{"compound": "cubic perovskite lithium barium fluoride", "measured": "optical gap = 10.08 eV (single crystal, VUV absorption edge)", "method": "HSE06", "calculated E_g (direct) [eV]": 8.75}
{"compound": "cubic manganese dioxide", "space_group": "No. 227", "system": "compare: structure", "method": "PBE against the same structure", "energy with respect to the lower-energy polymorph reported for the trial (PBE) [meV per atom]": 58}
{"compound": "tetragonal LiHCl2", "space_group": "No. 113", "method": "optB86b-vdW", "enthalpy of formation [eV per atom]": -1.27}
{"compound": "triclinic rhodium vanadate", "space_group": "No. 2", "method": "HSE06", "calculated E_g (direct) [eV]": 1.36}
{"compound": "tetragonal BaPtF4", "space_group": "No. 140", "method": "DD-r2SCANH with spin-orbit coupling", "DD-r²SCANH direct–fundamental gap difference E_g,dir − E_g [eV]": 0.00}
{"compound": "tetragonal LaAlCO", "space_group": "No. 129", "method": "HSE06", "calculated E_g (direct) [eV]": 2.18}
{"compound": "rhombohedral Na2TiBr6", "space_group": "No. 148", "method": "r2SCAN+rVV10", "average volume per atom [Å^3/atom]": 28.2}
{"compound": "orthorhombic Be2AlCl3F4", "space_group": "No. 69", "method": "r2SCAN", "enthalpy of formation [eV per atom]": -2.80}
{"compound": "RhTeI", "space_group": "P3m1", "method": "r2SCAN+rVV10", "calculated smallest direct bandgap minus fundamental bandgap of an isolated layer [eV]": 0.31, "ionisation energy of a free-standing layer [eV]": 5.47, "vacuum potential step across an isolated monolayer [eV]": 0.21, "calculated E_g(monolayer) − E_g(bulk) [eV]": 0.86, "areal magnetization of an isolated monolayer [μB per nm²]": 0}
{"compound": "triclinic AgP4Br", "space_group": "No. 2", "method": "HSE06", "calculated bandgap energy [eV]": 1.22}
{"compound": "ZnMnS2", "space_group": "Pmc21", "method": "r2SCAN", "largest site-resolved magnetic moment [μB]": 4.13, "saturation magnetic polarisation J_s [T]": 0.00, "magnetic energy difference ΔE = E_other − E_FM (lowest-energy other order) [meV per magnetic atom]": -110}
{"compound": "cubic perovskite SrTcO3", "measured": "SrTcO3 (Pnma): ordered moment = 2.13 μB (for Tc, at a low temperature)", "method": "r2SCAN", "largest site-resolved magnetic moment [μB]": 1.46, "saturation magnetic polarisation J_s [T]": 0.00, "magnetic energy difference ΔE = E_other − E_FM (lowest-energy other order) [meV per magnetic atom]": -440}
{"compound": "tetragonal HoAu4", "space_group": "No. 87", "method": "vdW-DF3-opt2", "enthalpy of formation [eV per atom]": -0.64}
{"compound": "orthorhombic sodium aluminum fluoride", "space_group": "No. 71", "method": "HSE06", "calculated bandgap energy [eV]": 8.32}
{"compound": "trigonal hafnium selenite", "space_group": "No. 147", "method": "PBE", "crystallographic density D_x [g/cm3]": 4.16, "energy relative to competing phases [meV per atom]": 23, "E_coh [eV per atom]": 5.04}
{"compound": "hexagonal Ti2WC3", "space_group": "No. 194", "method": "r2SCAN", "average volume per atom [Å^3/atom]": 10.1}
{"compound": "perovskite CsCaH3", "space_group": "Pm-3m", "system": "gap: G0W0, wavelength: 589, thickness: 500", "method": "r2SCAN", "calculated Kane parameter E_p for the transition across the lowest direct bandgap [eV]": 2.59}
{"compound": "tetragonal Lu5Ni2Sb", "space_group": "No. 140", "method": "r2SCAN", "crystallographic density D_x [g/cm3]": 10.34, "E_coh [eV per atom]": 4.75, "DOS at E_F [per eV per atom]": 0.76}
{"compound": "hexagonal TiWC2", "space_group": "No. 194", "system": "ion: Cu, by: interstitial, directions: 1", "method": "r2SCAN (on a learned potential's structures, which DFT didn't relax again where its forces were small, with any size correction from that potential's own relaxations)", "Cu interstitial migration barrier [eV]": 1.84}
{"compound": "KNb2Se4", "space_group": "Pnnm", "method": "r2SCAN+rVV10", "average volume per atom [Å^3/atom]": 25.3}
{"compound": "monoclinic Lu2MgHfO6", "space_group": "No. 14", "method": "r2SCANh", "enthalpy of formation [eV per atom]": -3.65}
{"compound": "RbK2LuBr6", "space_group": "Pc", "method": "HSE06", "calculated bandgap energy [eV]": 5.89}
{"compound": "hexagonal CsCdSb", "space_group": "No. 194", "system": "element: Cs", "method": "PBEsol, harmonic", "Cs RMS thermal displacement per Cartesian direction at 298 K from PBEsol [Å]": 0.172}
{"compound": "orthorhombic NaVCl3", "space_group": "No. 62", "method": "r2SCAN+rVV10", "magnetic moment per atom [μ_B/atom]": 0.00}
{"compound": "rhombohedral PbLaMgOsO6", "space_group": "No. 146", "method": "r2SCAN", "average volume per atom [Å^3/atom]": 12.5}
{"compound": "rhombohedral Cs2BaSnF6", "space_group": "No. 146", "method": "DD-r2SCANH with spin-orbit coupling", "DD-r²SCANH direct–fundamental gap difference E_g,dir − E_g [eV]": 0.17}
{"compound": "cubic ScFe2Ga", "space_group": "No. 225", "system": "no spin", "method": "r2SCAN", "average volume per atom [Å^3/atom]": 13.1}
{"compound": "CsMnO2", "space_group": "Cmcm", "method": "r2SCAN+rVV10", "shear elastic modulus [GPa]": 14, "modulus of elasticity [GPa]": 36}
{"compound": "KCuMnTe2", "space_group": "I-4m2", "method": "r2SCAN", "calculated E_g (direct) [eV]": 1.83}
{"compound": "rutile-type magnesium hydride", "method": "r2SCANh", "magnetic moment per atom [μ_B/atom]": 0.00}
{"compound": "monoclinic Cu2MgO4", "space_group": "No. 10", "method": "r2SCAN", "crystallographic density D_x [g/cm3]": 5.12, "energy relative to competing phases [meV per atom]": 113, "E_coh [eV per atom]": 4.16, "DOS at E_F [per eV per atom]": 0.30}
{"compound": "VCl2·H2O", "space_group": "Cmcm", "method": "r2SCAN+rVV10", "largest site-resolved magnetic moment [μB]": 2.22, "saturation magnetic polarisation J_s [T]": 0.00, "magnetic energy difference ΔE = E_other − E_FM (lowest-energy other order) [meV per magnetic atom]": -122}